| Crystal | Symmetry | System | Functional | Remark | Result | lab value |
|---|---|---|---|---|---|---|
| ordered CdS0.25Se0.5Te0.25 | P-4m2, #115 | - | GLLB-SC | - | directionally averaged hole effective mass (harmonic mean) 0.258 m_e | - |
| LaRhPoO6 | P312 | - | r2SCAN | doubtful | directionally averaged hole effective mass (harmonic mean) 2.084 m_e | - |
| Mo2ZrN | P4/nmm, #129 | - | PET-OMAD-S (machine-learned potential) | - | bulk modulus B 247 GPa | - |
| MgSi4 | I4/m | - | LDA | - | V/N 15 Å^3/atom | - |
| ordered Cd0.6Hg0.4S0.2Se0.8 | R3m, #160 | - | SevenNet-l3i5 (machine-learned potential) | - | lowest optical phonon frequency at Γ (imaginary shown as negative) 20.35 cm-1 | - |
| Ga3Sb2As | P-1 | - | r2SCAN | - | density ρ 5.417 g/cm^3; mean nearest-neighbor separation 2.529 Å; unit cell dimension a 7.329 Å; lattice parameter b 7.329 Å; lattice parameter c 7.365 Å; average bond length from Sb to its 4 closest atoms 2.680 Å | - |
| ordered RhBiSe0.75S0.25 | R3, #146 | +1.6% uniaxial strain along [11-20] | GW (G₀W₀@PBEsol) | - | theoretical energy gap 0.6 eV | - |
| niobium disilicide (NbSi2) | Cmcm, #63 | - | PET-OMat-S (machine-learned potential) | without LO-TO splitting | highest Γ-point phonon frequency 422 cm-1 | - |
| PbSnZnBeSb4 | I-4, #82 | - | r2SCAN | - | density ρ 6.050 g/cm^3; mean nearest-neighbor separation 2.591 Å; unit cell dimension a 6.232 Å; lattice parameter c 12.54 Å; average of the 4 shortest interatomic distances from the Sb site 2.716 Å | - |
| MgZnS2 | R3m | -4.5% biaxial strain in the (0001) plane | PBEsol+D3(BJ) | - | theoretical energy gap 2.6 eV | - |
| InCuSb | P3m1, #156 | on the lattice of AuInSb | WC | - | average DOS within approximately ±0.2 eV of the Fermi level 0.470 states/eV per atom; mean Fermi velocity ⟨v_F⟩ 9.241 10⁵ m/s | - |
| BiAlSr2O6 | I4/m, #87 | - | r2SCAN | - | V/N 13 Å^3/atom | - |
| BeCd2MgSe4 | Pm, #6 | - | PBEsol | doubtful | average electronic part of the relative permittivity 6.434; mean long-wavelength refractive index 2.537 | - |
| Ni2SiO4 | Fd-3m | - | TPSS | - | largest single-site spin moment (m_max) 1.605 μB | Ni2SiO4 (Pnma): ordered moment = 2.03 μB (for Ni, 2 K, neutron powder diffraction) |
| zinc monosulfide (ZnS) | P63mc, #186 | +2% biaxial strain in the (0001) plane | r2SCAN | - | theoretical smallest direct gap 2.479 eV | ZnS (sphalerite, F-43m): band gap = 3.8 eV (p-type) |
| tellurium(IV) oxide (TeO2) | Fdd2, #43 | - | HSE06 | - | distance from O to its farthest first-shell neighbor 2.113 Å | - |
| CdSb2 | I4122, #98 | - | PBEsol | - | bulk modulus B 36 GPa | - |
| ordered K2PtSe1.5S0.5 | C2, #5 | - | PBEsol | - | electron effective mass m* 0.55 m_e | - |
| Sn2InCu6Rh3 | C2/m, #12 | +3% shear strain between [010] and [100] | optB88-vdW | - | theoretical energy gap 0.0 eV | - |
| InScO | R-3m, #166 | - | HSE06 | - | average DOS within approximately ±0.2 eV of the Fermi level 0.305 states/eV per atom | - |
| AgSr2P | R-3m, #166 | - | r2SCAN | - | theoretical energy gap 0.8 eV | - |
| Ga2AgCuS2Se2 | P1, #1 | on the lattice of CuAgIn2S2Se2 | PBEsol | without LO-TO splitting | highest Γ-point phonon frequency 270 cm-1 | - |
| Ga2In3N4As | R3m, #160 | - | SevenNet-l3i5 (machine-learned potential) | - | lowest optical phonon frequency at Γ (imaginary shown as negative) 44.02 cm-1 | - |
| Cu2SiS2Te | Imm2, #44 | - | PBEsol | - | directionally averaged hole effective mass (harmonic mean) 0.292 m_e; G_Hill 34.43 GPa; E_VRH 90.33 GPa; ν_H 0.312; polycrystalline longitudinal elastic wave velocity v_l 5.071 km/s | - |